{"formula": "Hf2Ti2P5", "sg": "No. 12", "xc": "DFT (PBEsol)", "volume per atom [A^3/atom]": 17.6}
{"formula": "CrB-type NdPt", "observed": "volume = 23.51 Å³/atom (diffraction)", "xc": "MACE-MPA-0 (machine-learned potential)", "volume per atom [A^3/atom]": 24.5}
{"formula": "Cu4In", "sg": "Imma", "xc": "PET-OMat-S (machine-learned potential)", "volume per atom [A^3/atom]": 13.8}
{"formula": "Al3PAs2", "sg": "C2/m", "xc": "r2SCAN+D3(BJ)", "volume per atom [A^3/atom]": 17.2}